First-principles data

[DFT (r2SCAN)] cubic In (indium metal) (Fm-3m), (001)-oriented surface, t_film = 14.4 Å: workfunction = 4.04 eV; vs measured: In (I4/mmm): work function = 4.12 eV
[EAM (force field)] rhombohedral Al2Co3Cu3 (R-3m), (10-10)-oriented surface, t_film = 3.5 Å: E_surf = 1.82 J/m²
[DFT (PBE)] PtNi4Al5 (P4/mmm): electronic density of states near the Fermi level (within about 0.2 eV) = 0.414 states/eV per atom
[PET-OMAD-S+D3(BJ) (machine-learned potential)] AlIn2GaAs4 (P-42m): ΔEf = -0.20 eV/atom
[DFT (r2SCAN)] tetragonal AlGaP2 (I-42d), neutral V_Al, 32 atoms per supercell, pure elements as reference: defect formation energy = 5.30 eV
[r2SCAN+D3(BJ)] monoclinic Pt2SSe3 (Pm), isolated sheet, 2-layer-thick film (remark: doubtful): VBM depth below vacuum = 5.18 eV
[hybrid DFT (HSE06)] InSc2AlN4 (P-4m2), neutral Al vacancy, 32-atom cell (remark: doubtful: the k-mesh, or the interpolation on it, may be too coarse): theoretical largest energy gap near the Fermi level = 1.354 eV, total spin moment ms of the cell = 0.500 Bohr magnetons, maximum local spin moment = 0.079 Bohr magnetons
[PBE+D3(BJ)] Mo3S4Se2 (Cm) (remark: doubtful): effective mass of electrons = 0.62 m₀
[DFT (PBE)] Ag2Se (Cmcm), (100) surface, 9.2 Å film: CBM depth below vacuum = 4.09 eV
[DFT (r2SCAN)] AgTlTe (Pnma), (010) surface, 4.8 Å film: ⟨dNN⟩ = 2.892 angstrom, z_max − z_min of the slab's atomic positions = 3.507 angstrom, shortest interatomic distance = 2.731 angstrom
[DFT (r2SCAN)] hexagonal Al9BaFeNi (P-6m2): electronic density of states near the Fermi level (within about 0.4 eV) = 0.228 states/eV per atom
[PBE+D3] rhombohedral CdClNZn (R3m), (11-20)-oriented surface, t_film = 6.9 Å (remark: doubtful: it includes the strain energy of another functional's geometry): E_surf = 0.63 J/m²
[DFT (PBEsol)] β-germanium(IV) nitride (P63/m), neutral V_N (site 1 of 2), 28-atom supercell (remark: doubtful: the moment doesn't fit the electron count, so bands are partly filled on this k-mesh): theoretical largest energy gap near the Fermi level = 1.408 eV, theoretical HOMO-LUMO gap = 0.000 eV
[hybrid DFT (HSE06)] FeSi-type RuSi (P213) (remark: doubtful: the step to a band edge, which was taken from another method's bands, may not hold here): theoretical minimum direct band gap = 0.755 eV; vs measured: band gap = 0.31 eV (activated resistivity)
[DFT (r2SCAN)] CuNi, (001)-oriented slab, roughly 8 Å in thickness, a {311} face of the cubic parent, outermost copper substituted with silver: net magnetic moment μ = 0.24 μB per atom
[DFT (PBEsol)] tetragonal tungstic oxide (P4/ncc), N_O (next to 1 W), dopant: N, 8.33%: total spin moment ms of the cell = 1 Bohr magnetons, maximum local spin moment = 0.379 Bohr magnetons
[DFT (PBEsol)] orthorhombic CoHf3NiSi3 (Cmc21): electronic density of states near the Fermi level (within about 0.4 eV) = 0.613 states/eV per atom, ΔE_mix vs. Cmcm Hf3Co2Si3 and Cmcm Hf3Ni2Si3 = 2.557 meV per atom
[PET-OMat-S (machine-learned potential)] rhombohedral elemental antimony (R-3m), (0001)-oriented surface, t_film = 14.7 Å: E_surf = 0.19 J/m²
[PET-OMAD-S (machine-learned potential)] rhombohedral Al2CS (R3m), (11-20)-oriented surface, t_film = 6.9 Å: E_surf = 1.26 J/m²
[DFT-LDA] rhombohedral GeSb2Se2Te2 (R3m): theoretical energy gap = 0.17 eV
[DFT (PBEsol)] tetragonal Al2NiRu (P4/mmm), (110)-oriented surface, t_film = 4.2 Å: electronic density of states near the Fermi level (within about 0.2 eV) = 0.754 states/eV per atom
[EAM (force field)] B2 CoFe, (110)-oriented surface, t_film = 5.9 Å: E_surf = 1.76 J/m²
[r2SCAN+D4] Rb2O6IBr (R3m): harmonic mean of the directional hole effective masses = 1.516 m₀, highest zone-center phonon frequency of the computed cell = 805.0 1/cm
[DFT (PBE)] orthorhombic GePt2Si (Pmc21), (010)-oriented surface, t_film = 18.3 Å: workfunction = 4.59 eV
[DFT (PBEsol)] monoclinic AsGa2N (C2/m), (110)-oriented surface, t_film = 10.2 Å: workfunction = 4.42 eV
[DFT (PBE)] tetragonal IrRu (P4/mmm) (remark: doubtful): electronic density of states near the Fermi level (within about 0.4 eV) = 0.967 states/eV per atom, mixing energy relative to Ir and Ru in the Fm-3m structure = -74.36 meV per atom
[LAK] monoclinic O9Pb3Ti2Zr (Pm) (remark: doubtful: it includes the strain energy of another functional's geometry): ΔEf = -2.73 eV/atom
[DFT (r2SCAN)] trigonal AlInN2 (P3m1), Ga_In (site 3 of 3), 1 out of 9: substitution energy = -1.53 eV
[DFT (PBEsol)] zinc-blende aluminium phosphide (F-43m), (110)-oriented surface, t_film = 5.8 Å: VBM depth below vacuum = 5.59 eV
[hybrid DFT (HSE06)] rhombohedral MgSnN2 (magnesium tin nitride) (R3m), (11-20)-oriented surface, t_film = 6.8 Å: VBM depth below vacuum = 5.83 eV
[SCAN] In3AlO6 (R3), Si substituting for Al, 1 in 4: theoretical largest energy gap near the Fermi level = 1.837 eV, theoretical HOMO-LUMO gap = 0.000 eV
[PET-OMAD-S (machine-learned potential)] trigonal C3Hf2Zr (P-3m1), (10-10)-oriented surface, t_film = 5.7 Å: E_surf = 3.82 J/m²